First-principles data

When CuPt-ordered InGaSb₂ is calculated with DFT (LDA), the B0 is 50 GPa.

When TaNbRu₆ [P4/mmm, tetragonal] is calculated with PET-OMat-S (machine-learned potential), the B0 is 253 GPa.

We ran MACE-MPA-0 (machine-learned potential) on Cd₃Hg₂Te₅ [R3m, rhombohedral] and found that its B0 is 35 GPa.

We ran DFT (LDA) on 2H-SiC [P6₃mc, hexagonal] and found that its B0 is 229 GPa. Experiment gives SiC (phase not stated) a bulk modulus of 234 GPa.

We ran SevenNet-0+D3(BJ) (machine-learned potential) on Li₆LaYBi₄ [P2/m, monoclinic] and found that its B0 is 43 GPa.

When MgPbO₃ [R3c, rhombohedral] is calculated with MACE-MPA-0 (machine-learned potential), the B0 is 122 GPa.

When HfN [Fm3̄m, cubic] (fixed TiN cell) is calculated with SevenNet-0 (machine-learned potential), the B0 is 388 GPa. When unstrained HfN (rock salt, Fm-3m) is measured, the bulk modulus is 306 GPa.

When ZrMoN₂ [R3̄m, rhombohedral] is calculated with MACE-MPA-0 (machine-learned potential), the B0 is 225 GPa.

When Al₂ZrO₅ [Cmcm, orthorhombic] is calculated with rigid-ion Morse (force field), the B0 is 200 GPa.

We ran PET-MAD-S 1.6+D3(BJ) (machine-learned potential) on wurtzite GaSb and found that its B0 is 52 GPa. When GaSb (F-43m) is measured, the bulk modulus is 56 GPa (polycrystal, 298 K).

When PbSi₂C₃ [P6₃mc, hexagonal] is calculated with DFT-PBEsol, the B0 is 167 GPa.

We ran MACE-MPA-0 (machine-learned potential) on LiMg₂Hg [Fm3̄m, cubic] and found that its B0 is 39 GPa.

We ran DFT (r2SCAN) on ZnSnO₃ [C2/m, monoclinic] and found that its B0 is 139 GPa.

We ran PET-OMat-S (machine-learned potential) on In₆As₅Sb [P3m1, trigonal] and found that its B0 is 46 GPa.

We ran SevenNet-l3i5 (machine-learned potential) on Li₂TiMoO₆ [R3̄, rhombohedral] and found that its B0 is 138 GPa.

When SnSi₄C₅ [I4̄m2, tetragonal] is calculated with MACE-MPA-0+D3(BJ) (machine-learned potential), the B0 is 207 GPa.

When InTe [Pm3̄m, cubic] is calculated with PBE+D3, the B0 is 37 GPa. As measured, InTe (Pm-3m) has a bulk modulus of 90.2 GPa (8-coordinate, high-pressure phase).

We ran PET-OMat-S (machine-learned potential) on AlSc4N5 [I4/m] and found that its B0 is 200 GPa.

When Nb₅CN₄ [P6̄m2, hexagonal] is calculated with MACE-MPA-0 (machine-learned potential), the B0 is 360 GPa.

We ran MACE-MPA-0 (machine-learned potential) on Li₂MnTa₃O₈ [R3m, rhombohedral] and found that its B0 is 92 GPa.

We ran SevenNet-l3i5 (machine-learned potential) on WVN₂ [Pmm2, orthorhombic] and found that its B0 is 366 GPa.

When B1 ScN is calculated with PET-MAD-S 1.6 (machine-learned potential), the B0 is 202 GPa. In the lab, it shows a bulk modulus of 221 GPa (powder, synchrotron XRD in a diamond anvil cell to 53.9 GPa).

When Se [Pm-3m] (started as Pm-3m) is calculated with r2SCAN+D4, the B0 is 80 GPa. Experiment gives Se (P3121) a bulk modulus of 8.3 GPa (298 K).

When Ti₂WMoSi₄ [Pm, monoclinic] is calculated with PET-MAD-S 1.6 (machine-learned potential) (remark: doubtful: it relaxed to a cell whose proportions differ from the given one's by over 8%), the B0 is 183 GPa.

We ran PET-OMat-S (machine-learned potential) on WMoGe₂Si₂ [P4mm, tetragonal] and found that its B0 is 182 GPa.

When Pb₃SnO [Pm3̄m, cubic] is calculated with WC, the B0 is 63 GPa.

When ThNi₂Si₂ [I4/mmm, tetragonal] is calculated with DFT-PBEsol, the B0 is 165 GPa.

When Sc₂GeTiO₇ [Cm, monoclinic] is calculated with MACE-MPA-0 (machine-learned potential), the B0 is 137 GPa.

We ran DFT-PBE on NbP [Fm-3m] and found that its B0 is 172 GPa. In the lab, NbP (I41md) shows a bulk modulus of 207 GPa (synchrotron XRD in a diamond anvil cell).

We ran PET-OMat-S (machine-learned potential) on Ti₄RhAl₇ [Pmmm, orthorhombic] and found that its B0 is 115 GPa.

When Ta₃Nb₄VN₈ [Cm, monoclinic] is calculated with SevenNet-l3i5 (machine-learned potential), the B0 is 305 GPa.

We ran Stillinger-Weber (force field) on Hg3Zn5Te8 [P3m1] and found that its B0 is 49 GPa.